Computed values

Zr4LaSe8 in No. 166, W_Zr (site 2 of 2), 1 of 16 replaced; hybrid DFT (HSE06); electronic DOS in a window of about ±0.4 eV centered on the Fermi energy: 0.287 states/eV per atom
InYMg in No. 157, Cd_Mg, 1 of 9 replaced; hybrid DFT (HSE06); electronic DOS in a window of about ±0.4 eV centered on the Fermi energy: 0.207 states/eV per atom
Al3RhSc2YSi2 in No. 38, neutral V_Rh, 36 atoms per supercell; rSCAN; electronic DOS in a window of about ±0.4 eV centered on the Fermi energy: 0.370 states/eV per atom
PdCo in No. 156; DFT (LDA); electronic DOS in a window of about ±0.4 eV centered on the Fermi energy: 1.141 states/eV per atom; spin polarisation in the vicinity of the Fermi level: -59.58 %; largest on-site spin moment: 1.905 μ_B; vs expt.: PdCo (alloy, Fm-3m): ordered moment = 2 μB (for Co, neutron diffuse scattering)
BiInNi2 in No. 187, Sn_Bi (site 1 of 2), 1 of 9 replaced; DFT (r2SCAN); electronic DOS in a window of about ±0.4 eV centered on the Fermi energy: 0.609 states/eV per atom
Fe4Ti3P4 in No. 71, Mo_Ti (6-fold site), 1 of 9 replaced; GAM; electronic DOS in a window of about ±0.4 eV centered on the Fermi energy: 0.749 states/eV per atom
ordered Ta0.25Nb0.75Al3 in No. 10, neutral V_Al (site 2 of 6), 32 atoms per supercell; DFT-PBEsol; electronic DOS in a window of about ±0.4 eV centered on the Fermi energy: 0.366 states/eV per atom
Au2W in No. 63; mBEEF; electronic DOS in a window of about ±0.4 eV centered on the Fermi energy: 0.719 states/eV per atom
Cu4Ag2Ni in No. 8; DFT-PBEsol; electronic DOS in a window of about ±0.4 eV centered on the Fermi energy: 0.450 states/eV per atom
Pt2S3 in No. 166, neutral V_S (site 1 of 3), 30 atoms per supercell; rVV10; electronic DOS in a window of about ±0.4 eV centered on the Fermi energy: 0.378 states/eV per atom
BaGaP2O8 in C2/m; DFT-PBEsol; electronic DOS in a window of about ±0.4 eV centered on the Fermi energy: 0.681 states/eV per atom
Ta4Hf2C5 in No. 12, Si_C (next to 6 Hf), 1 of 15 replaced; DFT-PBEsol; electronic DOS in a window of about ±0.4 eV centered on the Fermi energy: 0.352 states/eV per atom
Ni2Pd2Pt4Fe2CoMn in No. 6; DFT (LDA); electronic DOS in a window of about ±0.4 eV centered on the Fermi energy: 1.194 states/eV per atom; spin polarisation in the vicinity of the Fermi level: -17.49 %; largest on-site spin moment: 2.839 μ_B
ordered Mg0.125Cd0.625Hg0.25Te in No. 6, neutral V_Te (site 1 of 8), 32 atoms per supercell; DFT (LDA) (remark: doubtful: the cell isn't fully relaxed); electronic DOS in a window of about ±0.4 eV centered on the Fermi energy: 0.246 states/eV per atom
Al2Zn9Y3 in No. 12, Ge_Al, 1 of 4 replaced; r2SCAN+SOC; electronic DOS in a window of about ±0.4 eV centered on the Fermi energy: 0.406 states/eV per atom
Sc6ZrS8 in Fm-3m, neutral S interstitial, 30-atom cell; r2SCAN+SOC; electronic DOS in a window of about ±0.4 eV centered on the Fermi energy: 0.433 states/eV per atom
InAgIrMg in No. 216, Pt_Ag, 1 of 8 replaced; r2SCAN+SOC; electronic DOS in a window of about ±0.4 eV centered on the Fermi energy: 0.383 states/eV per atom
δ-Cr, Sb_Cr (14-fold site), 1 of 32 replaced; DFT-PBEsol; electronic DOS in a window of about ±0.4 eV centered on the Fermi energy: 0.861 states/eV per atom
Rh4TiLa2Si3 in No. 21, Pb_Si (4-fold site), 1 of 9 replaced; SOGGA; electronic DOS in a window of about ±0.4 eV centered on the Fermi energy: 0.696 states/eV per atom
NbSn3TiS10 in No. 156, neutral S_Sn (site 1 of 3), 45 atoms per supercell; DFT (r2SCAN); electronic DOS in a window of about ±0.4 eV centered on the Fermi energy: 0.218 states/eV per atom
ZnAuY2 in No. 123; DFT (LDA); electronic DOS in a window of about ±0.4 eV centered on the Fermi energy: 0.769 states/eV per atom
Zn2AuZr in No. 216, Cd_Zn (next to 4 Au and 4 Zn), 1 of 16 replaced; AM05; electronic DOS in a window of about ±0.4 eV centered on the Fermi energy: 0.348 states/eV per atom
Ru5Y6Mg in No. 12, Ag_Ru (site 3 of 3), 1 of 10 replaced; AM05; electronic DOS in a window of about ±0.4 eV centered on the Fermi energy: 0.579 states/eV per atom
Pd8Ge in No. 139, neutral V_Pd (next to 2 Ge and 10 Pd), 27 atoms per supercell; hybrid DFT (HSE06); electronic DOS in a window of about ±0.4 eV centered on the Fermi energy: 0.720 states/eV per atom